Compound; Symmetry; Case; measured; Functional; Remark; Computed energy gap [eV]
NbP4; P4/mmm; -; -; HSE06; -; 0.00
MgZnO2; R3m; -; MgZnO2 (alloy, P63mc): band gap = 4.5 eV (film); HSE06; -; 3.21
Ga₂In₄As₃Sb₃; C2, No. 5; under uniaxial strain of +2.4% in the [001] direction; -; PBEsol; -; 0.00
molybdenum rhenium sulfide (Mo₃ReS₈); Imm2, No. 44; +2% (001) biaxial strain; -; PBE+D3(BJ); -; 0.00
SnHfSrBaO₆; F-43m, No. 216; under uniaxial strain of +1.5% in the [110] direction; -; HSE06@PBE; -; 5.81
ferroelectric orthorhombic HfO₂; -; under uniaxial strain of -1.6% in the [010] direction; unstrained HfO2 (phase not stated): band gap = 5.6 eV; HSE06@PBE; -; 6.32
Ga₃NSb₂; I-4m2, No. 119; -; -; HSE06; -; 0.00
zinc indium gallium oxide (Zn₂InGaO₅); P6₃/mmc, No. 194; -; band gap = 3.16 eV (powder, diffuse reflectance); r2SCAN; -; 1.78
ordered Sc₀.₂₅Al₀.₂₅In₀.₅N; P2/m, No. 10; +2% (001) biaxial strain; -; HSE06; -; 1.65
epsilon-InSe; -; ε_biax = -2.4% in the (0001) plane, all other strains zero; unstrained InSe (P-6m2): band gap = 1.31 eV (4 K, near-band-edge photoluminescence peak); HSE06@PBE; -; 1.27
yttrium scandium aluminum nitride (YScAlN₃); C2/m, No. 12; -; -; HSE06; -; 1.37
scandium aluminum oxide (ScAlO₃); I4/mcm, No. 140; in the unit cell of YAlO₃; -; LDA (VWN); -; 2.37
21R-SiC; R3m; -1.6% biaxial strain in the (0001) plane; unstrained SiC (21R, R3m): band gap = 2.86 eV (4.2 K, indirect, exciton gap (exciton binding energy not added)); PBE; -; 1.76
ordered W₀.₅Mo₀.₅Te₂; -; nanosheet, uniaxial ΔL/L0 = +0.75% along the in-plane direction orthogonal to a shortest lattice vector; -; HSE06@PBE; -; 1.65
alpha-BiB₃O₆; C2, No. 5; -; band gap = 4.55 eV (single crystal); PBEsol; -; 3.87
cubic perovskite TiBaO₃; -; -1% (111) biaxial strain; unstrained TiBaO3 (Pm-3m): band gap = 3.41 eV (thermal gap from high-temperature equilibrium conductivity (above 600 C), conductivity minimum vs PO2); LDA; -; 1.61
SnSSe; P6₃mc, No. 186; +1.5% (0001) biaxial strain; SnSSe (alloy, P-3m1): band gap = 1.59 eV (nanostructure, diffuse reflectance); PBE; -; 0.51
LaBa₂SbO₆; R-3, No. 148; -; -; HSE06@PBE; -; 5.97
In2GaAlO4; P-31m; -; -; PBE; -; 0.00
ilmenite-type MnSnO3; R-3; at 9 GPa; -; PBEsol+U; -; 1.13
MgCd2Zn2S5; R3m; at 6 GPa; -; mBJ; -; 3.18
cesium rubidium indium fluoride (Cs₂RbInF₆); Fm-3m, No. 225; -; -; r2SCAN+rVV10; -; 6.29
ordered In₀.₅Ga₀.₂₅Al₀.₂₅N; I-4, No. 82; +1.5% (001) biaxial strain; -; PBE+D3; -; 0.80
LiCs₂SbI₆; Fm-3m, No. 225; -; -; HSE06; -; 2.23
ordered CdSe₀.₇₅Te₀.₂₅; P3m1, No. 156; -; -; HSE06; -; 0.97
BN; P-6m2; -; optical gap = 6.04 eV (deep-UV cryogenic micro-photoluminescence of the exciton); rSCAN; -; 4.84
KH₂PO₃S; Cm, No. 8; +3% (100) biaxial strain; -; GW (G₀W₀@PBE); -; 7.24
MoSeTe; P6₃mc, No. 186; pressure: 2 GPa; -; GW (G₀W₀@LDA); doubtful; 0.55
Si₅C₃Ge₂; Cm, No. 8; under uniaxial strain of +1.2% in the [001] direction; -; GFN1-xTB (tight binding); doubtful: this method may have relaxed the cell to another structure than the given one; 0.00
corundum-type Mg4Ta2O9; P-3c1; +3% biaxial strain in the (11-20) plane; -; HSE06@PBE; -; 6.16
ordered NbW₀.₅Mo₀.₅Se₄; Imm2, No. 44; -4.5% (010) biaxial strain; -; PBE+D3(BJ); -; 0.00
barium tin sulfide (BaSnS₂); P2₁/c, No. 14; -; band gap = 2.4 eV (monoclinic); HSE06@PBE; -; 2.34